Simulation summary

crystal; symmetry; functional; result; measured
chalcopyrite BeSiAs2; I-42d; HSE06; "calculated least direct gap 1.66 eV; calculated band gap with spin-orbit coupling 1.56 eV"; -
Mg2Cd3TeS4; I-4m2; HSE06; calculated least direct gap 1.87 eV; -
BeCdGe2P4; I-4; HSE06; calculated least direct gap 2.01 eV; -
ZnSn2O5; Cmcm; HSE06; calculated least direct gap 2.97 eV; -
Mg4MnTe4Se; Cm; HSE06; "calculated least direct gap 3.05 eV; density 3.86 g/cm³; energy above competing phases 11 meV/atom"; -
CaB4O6F2; P-1; HSE06; calculated least direct gap 7.99 eV; -
Pb3Ga3TaSi2O14; P321; HSE06; calculated least direct gap 4.59 eV; -
tavorite LiV(PO4)F; -; HSE06+D3; "calculated least direct gap 3.22 eV; density 3.37 g/cm³; energy above competing phases -4 meV/atom"; -
Ca(H2PO4)2·H2O; P-1; HSE06+D3; "calculated least direct gap 7.59 eV; density 2.28 g/cm³; energy above competing phases -1 meV/atom"; density 2.22 g/cm³ (triclinic, 291 K, relative density)
WN2; P6422; HSE06; calculated least direct gap 1.80 eV; -
LiRhO2; Fd-3m; HSE06; "calculated least direct gap 3.43 eV; density 6.25 g/cm³; energy above competing phases 6 meV/atom"; -
Sr2PtH6; I4/mmm; HSE06; calculated least direct gap 2.74 eV; -
ordered MgTe0.5Se0.5; R3m; HSE06; calculated least direct gap 2.61 eV; -
Ca4OCl6; P63mc; HSE06; "calculated least direct gap 6.78 eV; density 2.62 g/cm³; energy above competing phases -4 meV/atom"; -
Na3MoO4; Pmn21; r2SCAN+U; calculated least direct gap 1.54 eV; -
CsGdS4; P4/nbm; r²SCAN; calculated least direct gap 1.86 eV; -
Ag4HgGe2S7; Cc; HSE06; "calculated least direct gap 1.68 eV; calculated band gap with spin-orbit coupling 1.62 eV"; -
Pb4TiO6; Cc; r2SCAN+rVV10; calculated least direct gap 2.70 eV; -
Ni2V2O7; P21/c; r2SCAN+U; calculated least direct gap 2.82 eV; -
frankdicksonite (BaF2); -; HSE06; calculated least direct gap 8.95 eV; smallest direct gap 11.0 eV (far-UV reflectance)
CuFe2GaTe4; I-42m; HSE06; "calculated least direct gap 1.83 eV; density 5.47 g/cm³; energy above competing phases -10 meV/atom"; -
Mg2VCl6; C2/m; r2SCAN+U+rVV10; calculated least direct gap 3.61 eV; -
BiS2; C2/m; HSE06; "calculated least direct gap 1.91 eV; calculated band gap with spin-orbit coupling 1.19 eV"; band gap 1.1 eV (monoclinic high-pressure phase, powder, UV-Vis-NIR spectroscopy)
double perovskite Ba2ScSbO6; -; r²SCAN; calculated least direct gap 4.24 eV; band gap 4.2 eV (powder, diffuse reflectance)